Simulation summary

- orthorhombic CuO₃Si (Pmma, #51), -1.5% uniaxial strain along [010]: HSE06+D3(BJ) (remark: not the ground state; without LO-TO splitting) highest zone-center phonon frequency 1121 cm-1
- Zr3NiN (Cmcm): DFT-PBEsol (remark: without LO-TO splitting) highest zone-center phonon frequency 507 cm-1
- trigonal ordered PtSi₀.₅Ge₁.₅ (P3m1, #156), on the lattice of Sn2SiGe3: optB88-vdW (remark: doubtful: a control may not isolate what it is meant to, or may not be quite as described; without LO-TO splitting) highest zone-center phonon frequency 334 cm-1
- tetragonal AuBa₄Zn (P4/mmm, #123), on the lattice of Ba4CuZn: DFT-HSE06 (remark: without LO-TO splitting) highest zone-center phonon frequency 103 cm-1
- MnBeZn2O4 (I-42m), -2.4% uniaxial strain along [110]: DFT-HSE06 (remark: without LO-TO splitting) highest zone-center phonon frequency 672 cm-1
- NaBO2 (Cmc21), +1.5% uniaxial strain along [010]: DFT-HSE06 (remark: without LO-TO splitting) highest zone-center phonon frequency 1480 cm-1
- trigonal Cd₃SSeTe (P3m1, #156): Stillinger-Weber (force field) (remark: without LO-TO splitting) highest zone-center phonon frequency 350 cm-1
- rhombohedral C₃Ga₄ (R3̄m, #166), +1.6% biaxial strain in the (0001) plane, other dimensions held: DFT-PBEsol (remark: without LO-TO splitting) highest zone-center phonon frequency 663 cm-1
- cadmoselite (CdSe): DFT-r2SCAN (remark: without LO-TO splitting) highest zone-center phonon frequency 184 cm-1
- orthorhombic HfO₂ (Pca2₁, #29), +0.5% uniaxial strain along [100]: DFT-PBEsol (remark: without LO-TO splitting) highest zone-center phonon frequency 725 cm-1; vs measured: unstrained HfO2 (P21/c): highest zone-centre phonon 773 cm⁻¹ (Raman scattering)
- rhombohedral Ba₆MgS₈Zn (R32, #155): HISS+SOC (remark: without LO-TO splitting) highest zone-center phonon frequency 451 cm-1
- hexagonal BaPt (P6₃/mmc, #194): DFT-PBEsol (remark: without LO-TO splitting) highest zone-center phonon frequency 153 cm-1
- ZrC (P6/mmm): DFT-HSE06 (remark: without LO-TO splitting) highest zone-center phonon frequency 670 cm-1
- Sc2YAl3N6 (P3m1): PET-MAD-S 1.6 (machine-learned potential) (remark: without LO-TO splitting) highest zone-center phonon frequency 752 cm-1
- Zn6HfO8 (Fm-3m): PBEsol+U (remark: without LO-TO splitting) highest zone-center phonon frequency 634 cm-1
- tetragonal CuMo₂Rh (P4/mmm, #123): DFT-PBEsol (remark: without LO-TO splitting) highest zone-center phonon frequency 237 cm-1